Simulation summary

1. Pd2Se3 (palladium selenide) [R-3c], neutral Se_Pd center, 30-atom supercell: DFT (PBEsol) mean outward shift of the defect site's first shell of neighbours 0.125 Å, largest shift of a host atom 0.151 Å
2. Ga6AlP2As5 [Cm], Ge substituting for Ga (site 6 of 6), 1 in 12: r2SCAN meta-GGA lattice constant a 17.31 Å, lattice constant b 3.991 Å, lattice constant c 9.731 Å, mean distance from the doped site to its 4 nearest neighbours 2.496 Å, change in volume per atom 1.151 %
3. NiZrF6 [R-3], neutral Zr vacancy, 32-atom cell, from the pure elements: r2SCAN meta-GGA (remark: doubtful: two programs disagree under PBEsol) formation energy 19.81 eV
4. Ta4Nb4CN3 [P3m1], neutral C_i center, 48-atom host supercell, chemical potentials taken from the elemental phases: r2SCAN meta-GGA formation energy -0.85 eV
5. TaW2SnS8 (tantalum tungsten tin sulfide) [Cm], two-dimensional (2D) nanosheet, N = 2 layers: DFT-LDA work function 6.11 eV
6. Nb-Al compound Nb3Al2 [P4/mbm], (100) face, 17.4 Å thick film: AM05 (remark: doubtful: it includes the strain energy of another functional's geometry) surface energy 2.74 J/m²
7. Sn4GeTe5 [R-3m], (11-20) face, 4.4 Å thick film: HSE06 hybrid DFT ionization potential 4.63 eV
8. AuCuSeS3 [P2_1/m], (001) face, 15.3 Å thick film: HSE06 hybrid DFT electron affinity 4.35 eV
9. VGeSb, thin (100)-oriented layer, thickness ≈ 7 Å, indices referred to the ordered cell: HSE06 hybrid DFT work function 4.20 eV
10. AlIn3O4 (aluminum indium oxide) [Amm2]: DFT (PBEsol) mean electron effective mass 0.19 electron masses
11. In3AlSb4 [I-42m], Hg substituting for In (site 2 of 2), 1 in 12: HSE06 hybrid DFT calculated widest gap near the Fermi level 0.612 eV, calculated gap between filled and empty levels 0.000 eV
12. Ba2VO4 (barium vanadium oxide) [I4/mmm]: HSE06 hybrid DFT largest spin moment on one atom 0.972 μB
13. Nb2Cr3Si (niobium chromium silicide) [P6_3/mmc]: PET-OMat-S (machine-learned potential) formation energy -0.34 eV per atom
14. Cs2AuH5 (cesium gold hydride) [I4mm]: HSEsol mean electron effective mass 0.76 electron masses
15. AgCuF6 (silver copper fluoride) [R-3], Au_Cu center, substituted fraction x = 1/4: PBEsol+SOC net spin moment of the cell 1.998 μB, largest spin moment on one atom 0.643 μB, largest orbital moment on one atom, in size 0.070 μB
16. Sc2AuGa3 [P3m1], (11-20) surface, 8.6 Å film: r²SCAN+SOC (remark: doubtful: it includes the strain energy of another functional's geometry) surface energy 1.49 J/m²
17. Ti8Co7Ir [I4/mmm]: r2SCAN meta-GGA net magnetic moment 0.44 μB per atom
18. MgZrGe2O7 [C2], neutral v_O center (site 3 of 4), 33-atom supercell: HSE06 hybrid DFT mean outward shift of the defect site's first shell of neighbours -0.413 Å, largest shift of a host atom 0.414 Å
19. La-Pd-Zn compound La2Pd5Zn2 [P4/mmm], neutral v_Zn center, 36-atom host supercell, chemical potentials taken from the elemental phases: HSE06 hybrid DFT (remark: doubtful: it includes the strain energy of another functional's geometry) formation energy 1.05 eV
20. Ge3P4 [P-43m], neutral Cu_i center, 28-atom supercell: r2SCAN meta-GGA largest shift of a host atom 0.197 Å
21. Ti-Ga compound Ti2Ga [Cmcm]: r²SCAN+SOC (remark: doubtful: it includes the strain energy of another functional's geometry) formation energy -0.40 eV per atom [experiment: Ti2Ga (P63/mmc): formation enthalpy = -117 kJ/mol (powder, 298 K, direct synthesis calorimetry)]
22. Y6ScAlN8 (yttrium scandium aluminum nitride) [R-3m], neutral Sc_Y center (site 3 of 3), 48-atom host supercell, chemical potentials taken from the elemental phases: HSE06 hybrid DFT (remark: doubtful: it includes the strain energy of another functional's geometry) formation energy -0.45 eV
23. InGa2As3 (indium gallium arsenide) [Pmm2], neutral Ga_In center, 24-atom supercell: DD-r²SCANH calculated widest gap near the Fermi level 0.802 eV, calculated gap between filled and empty levels 0.802 eV
24. In2GaPAs2 [P1], neutral v_Ga center, 36-atom supercell: DFT-LDA calculated gap between filled and empty levels 0.000 eV